Simulation summary

Calculations on a nitrogen dopant on an oxygen site in Ba2LaTaO6 (space group #148) (16.7% N) with HSE06@PBE yield a computed widest gap near the Fermi level of 1.900 eV, a computed gap between filled and empty levels of 1.254 eV, a net spin moment of the cell of 1 μB and a largest spin moment on one atom of 0.266 μB.
When undoped GaP0.5As0.5 (alloy, F-43m) is measured, the band gap is 2.0 eV (300 K). With PBE, we obtain for the neutral phosphorus vacancy in CuPt-ordered GaP0.5As0.5 (28-atom cell) a computed widest gap near the Fermi level of 0.721 eV and a computed gap between filled and empty levels of 0.000 eV.
With LDA, we obtain for a tantalum dopant on a zirconium site (site 1 of 2) in Zr2GeSiO8 (space group #82) (1 in 4) a computed widest gap near the Fermi level of 3.377 eV and a computed gap between filled and empty levels of 0.137 eV.
As measured, undoped Si3N4 (P31c) has an optical gap of 5.6 eV (powder, diffuse reflectance edge). Calculations on an aluminum dopant on a silicon site (site 2 of 2) in α-silicon nitride (space group #159) (1 in 12) with LDA yield a computed widest gap near the Fermi level of 4.510 eV and a computed gap between filled and empty levels of 0.000 eV.
With HSEsol, we obtain for a bismuth dopant on a tin site (site 1 of 2) in MgCdSn2O6 (space group #146) (1 in 8) a computed widest gap near the Fermi level of 1.397 eV, a computed gap between filled and empty levels of 0.607 eV, a net spin moment of the cell of 1 μB and a largest spin moment on one atom of 0.151 μB.
Calculations on GeSi2O6 (space group C2) with vdW-DF2 yield a computed widest gap near the Fermi level of 4.641 eV and a computed gap between filled and empty levels of 4.641 eV.
Experimentally, unstrained CuAl0.5Ga0.5O2 (alloy, R-3m) has a band gap of 2.84 eV (optical absorption). With B3LYP, we obtain for Cu2GaAlO4 (space group P-3m1) (under -1.2% of biaxial strain in the (0001) plane) a computed widest gap near the Fermi level of 3.451 eV and a computed gap between filled and empty levels of 3.451 eV.
With PBEsol, we obtain for the neutral selenium vacancy (site 2 of 2) in Cd3S2Se (space group #8) (36-atom cell) a computed widest gap near the Fermi level of 1.440 eV and a computed gap between filled and empty levels of 1.440 eV.
Calculations on the neutral nitrogen vacancy in Cs2FeCdC6N6 (space group #225) (32-atom cell) with PBE yield a computed widest gap near the Fermi level of 1.787 eV and a computed gap between filled and empty levels of 0.000 eV.
Experiment gives GaAlO3 (alloy, R-3c) a band gap of 6.45 eV (film, XPS energy-loss onset). With PBE, we obtain for a neutral Al interstitial in GaAlO3 (space group R-3) (40-atom cell) a computed widest gap near the Fermi level of 2.634 eV and a computed gap between filled and empty levels of 0.139 eV.
With HSE06@PBE, we obtain for the neutral sulfur vacancy (site 2 of 4) in Cd3Zn2S4Se (space group #8) (30-atom cell) a computed widest gap near the Fermi level of 1.629 eV and a computed gap between filled and empty levels of 1.629 eV.
Calculations on Y2Mn2O7 (space group Fd-3m) with PBEsol0 yield a computed widest gap near the Fermi level of 3.489 eV, a computed gap between filled and empty levels of 3.489 eV and a largest spin moment on one atom of 2.677 μB.
Calculations on ordered Ga0.5Al0.5Sb (space group #115) with HSE06@PBE yield a computed widest gap near the Fermi level of 1.360 eV and a computed gap between filled and empty levels of 1.360 eV.
With HSE06, we obtain for the neutral scandium vacancy (site 1 of 2) in ordered Sc0.5In0.5N (space group #164) (36-atom cell) a computed widest gap near the Fermi level of 1.766 eV, a computed gap between filled and empty levels of 0.000 eV and a largest spin moment on one atom of 0.267 μB.
Calculations on neutral antisite sulfur on the indium sublattice in InGa3Se2S2 (space group #156) (32-atom cell) with HSE06@PBE (remark: doubtful) yield a computed widest gap near the Fermi level of 0.925 eV.
Measurements on unstrained Mg3Sb2 (P-3m1) find a band gap of 0.82 eV (0 K). Calculations on alpha-magnesium antimonide (under -1.5% of biaxial strain in the (0001) plane) with AM05 yield a computed widest gap near the Fermi level of 0.227 eV and a computed gap between filled and empty levels of 0.227 eV.
When undoped CrCl3 (R-3) is measured, the optical gap is 1.76 eV (single crystal, low-temperature absorbance). With HSE06, we obtain for a manganese dopant on a chromium site in rhombohedral chromium(III) chloride (space group #148) (1 in 8) (remark: doubtful) a computed widest gap near the Fermi level of 1.454 eV.
Measurements on Ge0.3Si0.7 (alloy, amorphous) find an optical gap of 1.5 eV (film, hydrogenated amorphous alloy). With LDA, we obtain for ordered Ge0.3Si0.7 (space group #8) (remark: doubtful) a computed widest gap near the Fermi level of 0.480 eV and a computed gap between filled and empty levels of 0.480 eV.
Calculations on CdInAlO4 (space group #160) with LDA yield a computed widest gap near the Fermi level of 0.835 eV and a computed gap between filled and empty levels of 0.835 eV.
With HSE06, we obtain for a neutral Ga vacancy (site 1 of 3) in InGa3Al2N6 (space group Pm) (24-atom cell) a computed widest gap near the Fermi level of 1.268 eV, a computed gap between filled and empty levels of 1.268 eV, a net spin moment of the cell of 3 μB and a largest spin moment on one atom of 0.564 μB.
With r2SCAN+rVV10, we obtain for FeSbO4 (iron antimonate) (space group #65) a computed widest gap near the Fermi level of 1.550 eV and a computed gap between filled and empty levels of 1.550 eV.
Experiment gives undoped AlAs (F-43m) a band gap of 2.17 eV (298 K). Calculations on the neutral aluminum vacancy in B3 aluminum arsenide (32-atom cell) with RPBE (remark: doubtful: the moment doesn't fit the electron count, so bands are partly filled on this k-mesh) yield a computed widest gap near the Fermi level of 1.225 eV and a computed gap between filled and empty levels of 0.000 eV.
Calculations on SrCaTi2O6 (space group #121) with HSEsol yield a computed widest gap near the Fermi level of 3.578 eV and a computed gap between filled and empty levels of 3.578 eV.
Experimentally, MgZnO2 (alloy, P63mc) has a band gap of 4.5 eV (film). With LDA, we obtain for a neutral O vacancy (site 2 of 8) in MgZnO2 (space group P3m1) (48-atom cell) a computed widest gap near the Fermi level of 1.809 eV and a computed gap between filled and empty levels of 1.809 eV.
With r2SCAN, we obtain for a bismuth dopant on a tin site in HfSnO4 (space group #65) (under +1.6% of biaxial strain in the (100) plane ({110} on the underlying tetragonal axes), 1 in 4) a computed widest gap near the Fermi level of 1.895 eV and a computed gap between filled and empty levels of 0.000 eV.
With PBEsol, we obtain for TiSiO4 (titanium orthosilicate) (space group #5) a computed widest gap near the Fermi level of 3.938 eV and a computed gap between filled and empty levels of 3.938 eV.
Calculations on MgGa2O4 (magnesium gallate) (space group #160) with HSE06@PBE yield a computed widest gap near the Fermi level of 4.252 eV and a computed gap between filled and empty levels of 4.252 eV.
With PBE+D3, we obtain for a neutral P-on-As antisite in Al4P3As (space group Amm2) (under -1.2% of biaxial strain in the (001) plane, 32-atom cell) a computed widest gap near the Fermi level of 1.309 eV and a computed gap between filled and empty levels of 1.309 eV.
With LDA, we obtain for a germanium dopant on an arsenic site (next to 3 Al and 1 Ga) in ordered Ga0.2Al0.8As (space group #44) (10% Ge) a computed widest gap near the Fermi level of 0.895 eV and a computed gap between filled and empty levels of 0.000 eV.
With PBE+D3(BJ), we obtain for Hf2ZrS6 (space group #148) a computed widest gap near the Fermi level of 0.778 eV and a computed gap between filled and empty levels of 0.778 eV.
With HSE06@PBE, we obtain for KLiTa2O6 (space group #146) a computed widest gap near the Fermi level of 4.787 eV and a computed gap between filled and empty levels of 4.787 eV.
With HSE06@PBE, we obtain for ordered Ge0.25Si0.75O2 (space group #47) a computed widest gap near the Fermi level of 5.585 eV and a computed gap between filled and empty levels of 5.585 eV.